Computed values

At the band alignment in G0W0 (on r2SCAN's bands) level, the (01-12) surface of KScSeS (P3m1) shows an ionization energy (G0W0) of 5.32 eV and an electron affinity χ at the G_0W_0 level of 2.11 eV.
According to our DFT code (PBE), the Rh3Pd overlayer on the Os(0001) substrate at 0 °C has a mean d-band energy of -2.04 eV, a minimum exchange energy with the second layer of 0.79 eV, an adsorption energy per adsorbed CO of -1.73 eV and an atop CO C-O stretch of 2020 1/cm.
According to DFT (PBE), Y2ScPd (Pnma) has a magnetic moment per atom of 0.00 Bohr magnetons per atom.
According to rev-vdW-DF2, Tl2SrXeS2 (P3m1) has a formation energy per atom of -0.96 eV per atom.
According to our DFT code (PBE-D3), HF with O=C(O)C(F)(F)C(F)F at 300 °C and 15000 Pa (remark: the pressure is the additive's, beside 1,000 Pa of HF) has a transition-state energy with the helper on nitride of -0.60 eV, a fraction of the nitride etch rate due to the additive of 0.31, an energy of the additive-mediated transition state on the oxide surface of 0.02 eV, a log₁₀(nitride etch rate, nm/min) of -0.04 and a decimal logarithm of the selectivity in favour of nitride of 2.66.
According to hybrid DFT (HSE06), BeZr6Cl12 (R-3) has a calculated bandgap energy of 1.66 eV.
According to r2SCAN+rVV10, the (310) surface of Po (Pm-3m) has a work function of 4.49 eV.
According to DFT (r2SCAN), CaPtSi (I41md) has a magnetic moment per atom of 0.00 Bohr magnetons per atom.
At the DFT (PBE) level, ZrCu4Ga2Al6 (Immm) shows a magnetic moment per atom of 0.00 Bohr magnetons per atom.
At the VASP (PBE) level, Y3Si5 on silicon with a substrate doping of 3 × 10²⁰ cm⁻³ shows an n-type barrier height φBn of 0.0514 eV, a depth of the Fermi level EF inside the slab's energy bands of 0.00 eV and a base-10 logarithm of the contact resistivity to p-type material of -8.48 Ω cm².
According to VASP (HSE06 on PBE+U geometries), barium in Ga30In6N36 has a trap energy ET − EV of 1.188 eV, an activation energy for hole capture of 0.265 eV, a log10 of the capture coefficient for holes of -8.46 cm³/s and a coefficient of radiative electron capture of 0.0404 10⁻¹³ cm³/s.
At the DFT (r2SCAN) level, scheelite-type SrZnF4 shows a calculated direct gap Eg^dir of 5.92 eV.
According to DFT (r2SCAN), SrMg2Bi2 (P-3m1) has a formation energy per atom of -0.76 eV per atom.
According to hybrid DFT (HSE06), PbSi2O6 (P42/mnm) has a calculated bandgap energy of 3.19 eV.
According to r2SCAN+rVV10, Hf2ReAu (Fm-3m) has a magnetic moment per atom of 0.00 Bohr magnetons per atom.
At the VASP (PBEsol with hybrid band edges) level, WS2 with 10^19.7 niobium dopant atoms per cubic centimetre, synthesized at 800 °C with the anion share set to 1 shows a log10 p (cm^-3) of 18.52, an acceptor level EA of 0.186 eV, a decimal logarithm of the solubility in atoms per cubic centimetre of 20.35 and a supersaturation expressed as a chemical potential difference of -0.343 eV.
At the DFT (r2SCAN) level, a (111)-oriented Nb3P4S3 surface (Im-3m) shows a surface energy γ of 0.70 J m-2.
At the r2SCAN+rVV10 level, Mg2GaSbO6 (R3) shows an electron density-of-states effective mass of 0.36 m_e, an electron effective mass in the lightest direction of 0.34 m_e, a maximum directional electron effective mass of 0.38 m_e, an energy of the next band above the CBM at the same k-point, relative to the CBM of 4.47 eV, a density of states effective mass of holes mdh of 9.36 m_e and a smallest principal effective mass of holes of 2.96 m_e.
At the DFT (r2SCAN) level, RbBF4 (F-43m) shows a formation energy per atom of -3.22 eV per atom. As measured, RbBF4 (Pnma) has a formation enthalpy of -1880 kJ/mol, or -3.247 eV/atom (298.15 K, National Bureau of Standards critical evaluation of thermochemical measurements).
According to DFT (PBEsol), VSn2 (Fddd) has a mass density of 8.13 g/cm3 and an electronic density of states at the Fermi level N(EF) of 0.71 per eV per atom.
According to r2SCAN+rVV10, TaReO6 (R-3) has a calculated bandgap energy of 1.34 eV.
According to r2SCAN+rVV10, CsYZn2Se4 (C2/m) has a cell volume per atom of 29.6 Å³ per atom.
At the r2SCAN, against HSE06's band edges level, a H_i center in Rb2Re3Se6 (C2/c) shows a defect donor level below the conduction band edge of 1.07 eV, an acceptor transition level relative to the valence band maximum of 0.83 eV and a deepest defect level measured from the nearest band edge of 0.83 eV.
According to VASP (PBEsol), AlAs grown in a hydrogen ambient (10^−1 bar, 900 °C, anion share 0.7) with Be at a doping level of 10^20 cm⁻³ and given a post-growth anneal at 400 °C has a log10 p (cm^-3) of 20.00, an acceptor level EA of 0.0578 eV and a supersaturation expressed as a chemical potential difference of -0.129 eV.